PtAs2 (Pa-3): theory against experiment

Density: measured: 10.6 g/cm³ (sperrylite, printed as specific gravity); 10.778 g/cm³ (pyrite, 298 K, X-ray diffraction); 10.58 g/cm³ (sperrylite, natural crystal); 10.79 g/cm³ (300 K) | calculated: DFT (r2SCAN) 10.56 g/cm³; rev-vdW-DF2 10.43 g/cm³; DFT (PBE) 10.3 g/cm³; DFT (PBEsol) 10.7 g/cm³; r2SCAN+rVV10 10.66 g/cm³; r2SCANh 10.68 g/cm³; PBE+D3(BJ) 10.65 g/cm³; hybrid DFT (HSE06) 10.71 g/cm³
Volume: measured: 17.70 Å³/atom (diffraction); 17.71 Å³/atom (diffraction) | calculated: r2SCAN0 17.59 Å³/atom; vdW-DF2 20.78 Å³/atom; PBE+D3(BJ) 17.93 Å³/atom; r2SCAN, at 300 K with vibrations 18.22 Å³/atom; SCAN 17.73 Å³/atom; SevenNet-0 (machine-learned potential) 18.54 Å³/atom; revPBE+D3 17.61 Å³/atom; PBE0 17.81 Å³/atom; HISS+SOC 17.57 Å³/atom; DFT (r2SCAN) 18.08 Å³/atom; RPBE 18.87 Å³/atom; DFT (PBEsol) 17.85 Å³/atom; hybrid DFT (HSE06) 17.82 Å³/atom; DFT (LDA) 17.5 Å³/atom
Bulk modulus: measured: 220 GPa (high-pressure equation of state) | calculated: rev-vdW-DF2 136.4 GPa; HSE06+D3 180 GPa; r2SCAN, Reuss's bound at 300 K 148 GPa; B3LYP 133 GPa; PET-MAD, Reuss's bound at 300 K, on a structure that the potential relaxed and DFT didn't 126 GPa; BEEF-vdW 120 GPa; PET-OMat, Reuss's bound at 300 K, on a structure that the potential relaxed and DFT didn't 135 GPa; hybrid DFT (HSE06) 161 GPa; PBE0 162 GPa; DFT (PBEsol) 156.1 GPa; DFT (PBE) 135.5 GPa; DFT (r2SCAN) 153 GPa; r2SCAN+D4 158 GPa; OFR2 152 GPa
Debye temperature: measured: 325 K (approximate) | calculated: vdW-DF3-opt2 359 K; hybrid DFT (HSE06) 394 K; r2SCAN+rVV10 387 K; vdW-DF-cx 366 K; DFT (PBE) 354.1 K; r2SCAN0 415 K; DFT (PBEsol) 370 K; SevenNet-0 (machine-learned potential) 204.3 K; optB86b-vdW 360 K; DFT (LDA) 376 K; B3LYP 374 K; DFT (r2SCAN) 384.2 K; PBE0 398 K; r2SCAN+D3 388 K
Lattice constant a: measured: 5.957 Å (pyrite) | calculated: BEEF-vdW 6.104 Å; rVV10 6.139 Å; PBE0 5.978 Å; B3LYP 6.09 Å; hybrid DFT (HSE06) 5.976 Å; DFT (r2SCAN) 6.009 Å; DFT (PBE) 6.059 Å; AM05 5.972 Å; revPBE+D3 5.957 Å; DFT (LDA) 5.943 Å; HSE06+D3 5.905 Å; vdW-DF-cx 5.995 Å; r2SCAN+D4 5.989 Å; DFT (PBEsol) 5.983 Å
Formation energy: measured: -175.7 kJ/mol, or -0.6071 eV/atom (formation enthalpy, powder, 298 K, torsion effusion decomposition pressures); -176 kJ/mol, or -0.607 eV per atom (formation enthalpy, give or take 0.051, at 298 K, from decomposition pressures by torsion effusion) | calculated: DFT (LDA) -0.567 eV/atom; rVV10 -0.452 eV/atom; hybrid DFT (HSE06) -0.653 eV/atom; HSE06, corrected for spin-orbit coupling -0.648 eV/atom; BEEF-vdW -0.424 eV/atom; MS2 -0.576 eV/atom; PET-MAD-S 1.6 (machine-learned potential) -0.595 eV/atom; DFT (PBE) -0.515 eV/atom; DFT (r2SCAN) -0.592 eV/atom; DFT (PBEsol) -0.55 eV/atom; r2SCAN+rVV10 -0.599 eV/atom; revTPSS -0.477 eV/atom; PET-OMat-S (machine-learned potential) -0.515 eV/atom; vdW-DF2 -0.366 eV/atom
Band gap: measured: 0.5 eV; 0.55 eV | calculated: LAK, on the r2SCAN structure 0.48 eV; PBE0 1.23 eV; BLYP 0.00 eV; DFT (r2SCAN) 0.35 eV; B3LYP, on the r2SCAN structure 0.84 eV; r2SCAN+D3 0.43 eV; MS2 0.32 eV; DFT (PBE) 0.06 eV; TASK 0.49 eV; DFT (PBEsol) 0.21 eV; HISS, on the r2SCAN structure 0.89 eV; hybrid DFT (HSE06) 0.68 eV; CAM-B3LYP, on the r2SCAN structure 2.65 eV; optB88-vdW 0.00 eV
Lattice thermal conductivity at 300 K: measured: 40 W/(m K) (thermal conductivity, 300 K) | calculated: DFT (r2SCAN) 27 W/(m K); PET-MAD-S 1.6 (machine-learned potential) 22.09 W/(m K); DFT (PBEsol) 29.11 W/(m K)